compound & space group & case & theory & result & expt. \\
\hline
ScRuC2 & P4/nmm & - & PBEsol & density 6.142 g/cm3; average nearest-neighbor distance 1.768 Å; lattice parameter a 3.555 Å; cell length c 7.275 Å; avg. NN distance at the Ru site (4 neighbors) 2.122 Å & - \\
Y3Rh2Pt & P4/mmm & on the lattice of Sc3Rh2Pt & HSE06 & theoretical bandgap 0.0 eV & - \\
Zr-Ir compound ZrIr & P4/mmm, tetragonal & - & PET-OMat-S (machine-learned potential) & cell volume per atom 18 Å3/atom & ZrIr (Pm-3m): volume = 18.26 Å³/atom (diffraction) \\
Au3Cu2 & P-3m1 & - & PBEsol & density of states N(E) averaged over approximately E_F ± 0.2 eV 0.327 states/eV per atom & - \\
Ti-Pd compound TiPd3 & Pmmn, orthorhombic & (001) in-plane biaxial strain of -1.5% & MACE-MPA-0 (machine-learned potential) & cell volume per atom 15 Å3/atom & unstrained TiPd3 (Pm-3m): volume = 13.94 Å³/atom (diffraction) \\
Mo2IrNiSi2 (molybdenum iridium nickel silicide) & F-43m, cubic & - & PET-OMat-S (machine-learned potential) & bulk modulus B_0 193 GPa & - \\
La4Ti3O12 (lanthanum titanium oxide) & R-3, rhombohedral & (0001) in-plane biaxial strain of +1.6% & HSE06 & theoretical bandgap 4.4 eV & unstrained La4Ti3O12 (R-3): band gap = 3.95 eV (powder, diffuse reflectance onset) \\
Al-Ni-Cu compound AlNi2Cu5 & C2/m, monoclinic & - & PBEsol & theoretical bandgap 0.0 eV & - \\
BaAuLiGe2 & I-4m2 & - & LDA+SOC & density of states N(E) averaged over approximately E_F ± 0.2 eV 0.416 states/eV per atom & - \\
S2Se4Sn3 & P3m1, trigonal & - & SCAN & hole effective mass (harmonic mean over directions) 0.634 m₀ & - \\
Ga2Bi2S5 (gallium bismuth sulfide) & P-3m1, trigonal & - & LAK & density of states N(E) averaged over approximately E_F ± 0.2 eV 0.134 states/eV per atom & - \\
PbHfS3 & Pm-3m & - & HSE06 & theoretical smallest direct gap 1.679 eV & - \\
Rb2PbCl4 (rubidium lead chloride) & C2/m, monoclinic & - & PBE0 & theoretical bandgap 5.0 eV & - \\
Ga3AlSbAs3 & P3m1 & - & HSE12s & theoretical smallest direct gap 0.346 eV & - \\
ordered Mg0.2Hg0.4Zn0.4Se & R3m, rhombohedral & constrained to the CdHg2Zn2Se5 lattice & PET-OMat-S (machine-learned potential) & elastic stiffness coefficient c44 15.61 GPa; VRH Poisson's ratio 0.316; polycrystalline longitudinal elastic wave velocity v_l 3.392 km s⁻¹; isotropic aggregate V_S 1.759 km s⁻¹; Θ_D (elastic) 193.8 K & - \\
Cl2FLa & R3m, rhombohedral & at p = 2 GPa & rev-vdW-DF2 & hole effective mass (harmonic mean over directions) 0.943 m₀ & - \\